Crystal  Space group  System  Method  Remark  Result  experimental value
TiV₂NbO₈  Pm, monoclinic  +3% uniaxial strain along [001]  PET-OMat-S (machine-learned potential)  doubtful: it relaxed to a cell whose proportions differ from the given one's by over 8%  strain energy per atom 1.375 meV atom⁻¹; uniaxial normal stress (compression negative) 0.625 GPa  -
LaCuSi  P6₃/mmc, hexagonal  -  DFT-PBEsol  doubtful  DOS near EF (about ±0.2 eV) 0.460 states/eV per atom  -
As₂SeTe₂  R-3m, rhombohedral  -  DFT (LDA)  doubtful: it includes the strain energy of another functional's geometry  formation energy from the elements -0.08 eV atom⁻¹  -
ordered SrZr₀.₂₅Ti₀.₇₅O₃  Pmmm, orthorhombic  at 6 GPa  PET-MAD-S 1.6 (machine-learned potential)  -  mean atomic volume 12.1 Å^3/atom  -
CaB₆ (calcium hexaboride)  Pm-3m, cubic  +1.6% biaxial strain in the (110) plane  hybrid DFT (HSE06)  doubtful: it includes the strain energy of another functional's geometry  strain energy per atom 5.468 meV atom⁻¹  -
Ti₂V₃Mo₃  Pmm2, orthorhombic  -  DFT (LDA)  -  DOS near EF (about ±0.2 eV) 1.232 states/eV per atom  -
Cd2SeTe  P-4m2  +2% biaxial strain in the (001) plane  PET-MAD-S 1.6 (machine-learned potential)  without LO-TO splitting  highest Γ-point phonon frequency 158 cm^-1  -
LuScTa₂O₈  Cm, monoclinic  -  DFT (r2SCAN)  -  CBM effective mass 1.00 m₀  -
TaMo₃N₄  P2/m, monoclinic  +0.75% uniaxial strain along [001]  DFT-PBE  -  calculated bandgap energy 0.00 eV  -
GaAl5N6  P3m1  -  hybrid DFT (HSE06)  -  calculated minimum direct energy gap 4.828 eV  -
ordered TiSnTe₀.₅S₁.₅Se₂  -  two-dimensional structure  DFT-PBE  -  average nearest-neighbor distance ⟨dNN⟩ 2.544 angstrom; thickness excluding van der Waals radii 3.432 angstrom; unit-cell edge length a 7.251 angstrom; cell length b 13.27 angstrom; mean Ti-site bond distance (CN = 6) 2.566 angstrom  -
Si2GeO6  C2  -1.5% uniaxial strain along [100]  DFT-PBE  -  CBM effective mass 0.54 m₀  -
ordered MgPbAs₁.₅P₀.₅  R3m, rhombohedral  -  DFT-PBEsol  -  mean atomic volume 28.2 Å^3/atom  -
ordered ZnS₀.₅Se₀.₅  P-4m2, tetragonal  +3% biaxial strain in the (100) plane  GW (G0W0@PBE)  -  calculated bandgap energy 2.12 eV  -
ordered Hf₀.₇₅Ti₀.₂₅O₂  P-4m2, tetragonal  -  DFT-PBEsol  -  formation energy from the elements -3.46 eV atom⁻¹  -
Ni₉Pt₂Mn  P4/mmm, tetragonal  -  DFT-PBE  -  net spin moment 0.83 μB per atom  -
BaIn2SiGe  I4mm  -  SevenNet-0 (machine-learned potential)  -  formation energy from the elements -0.29 eV atom⁻¹  -
Nd2CuO4  I4/mmm  +1.5% biaxial strain in the (001) plane  DFT (r2SCAN)  -  net spin moment 0.82 μB per atom  -
Co₂HfSi₂  I4/mmm, tetragonal  -  DFT-PBE  -  DOS near EF (about ±0.2 eV) 0.526 states/eV per atom  -
antiperovskite Mn₃InC  Pm-3m, cubic  -  PW91  -  DOS near EF (about ±0.2 eV) 1.102 states/eV per atom; spin polarisation near the Fermi level -45.80 %; maximum spin magnetic moment on a single atom 1.882 Bohr magnetons  -
ZrN  P63/mmc  +1.5% biaxial strain in the (0001) plane  DFT-PBEsol  -  mean atomic volume 12.1 Å^3/atom  unstrained ZrN (Fm-3m): volume 11.99 Å³/atom (diffraction)
ordered Rb₀.₅Li₀.₅NbO₃  R32, rhombohedral  -  MACE-MPA-0 (machine-learned potential)  -  lowest zone-center optical phonon frequency (negative if imaginary) -241.2 cm^-1  -
ordered CaHf₀.₅Zr₀.₅O₃  P4/mmm, tetragonal  -  DFT (LDA)  -  formation energy from the elements -3.57 eV atom⁻¹  -
ordered Hf₀.₇₅Zr₀.₂₅S₂  P-4m2, tetragonal  -  LAK  doubtful: it includes the strain energy of another functional's geometry  formation energy from the elements -1.53 eV atom⁻¹  -
PbGeBr₂I₂  R-3m, rhombohedral  -  DFT (LDA)  -  mean atomic volume 31.9 Å^3/atom  -
ordered AlP₀.₂₅As₀.₇₅  P3m1, trigonal  -  DFT-PBE  -  mean atomic volume 22.8 Å^3/atom  -
WAl₃  I4/mmm, tetragonal  -  DFT-PBEsol  -  lowest zone-center optical phonon frequency (negative if imaginary) 187.0 cm^-1  -
S  P3121  -  r²SCAN+D3(BJ)-ATM  -  elastic stiffness coefficient c13 9.65 GPa; elastic stiffness coefficient c33 127.6 GPa; elastic stiffness coefficient c44 8.04 GPa; Hill-averaged Poisson ratio 0.279  S (amorphous, glassy): Poisson's ratio 0.379 (273 K)
Ti₃MoSi₃Ge  Pm, monoclinic  -  DFT (LDA)  doubtful: it includes the strain energy of another functional's geometry  formation energy from the elements -0.47 eV atom⁻¹  -
ordered AlP₀.₅As₀.₅  R3m, rhombohedral  -  PET-OMat-S (machine-learned potential)  without LO-TO splitting  highest Γ-point phonon frequency 408 cm^-1  -
Zr₃GeO₈  C2/m, monoclinic  -  vdW-DF2  without LO-TO splitting  highest Γ-point phonon frequency 727 cm^-1  -
Ag₃Br₂I  P-6m2, hexagonal  -  DFT-PBEsol  -  formation energy from the elements -0.31 eV atom⁻¹  -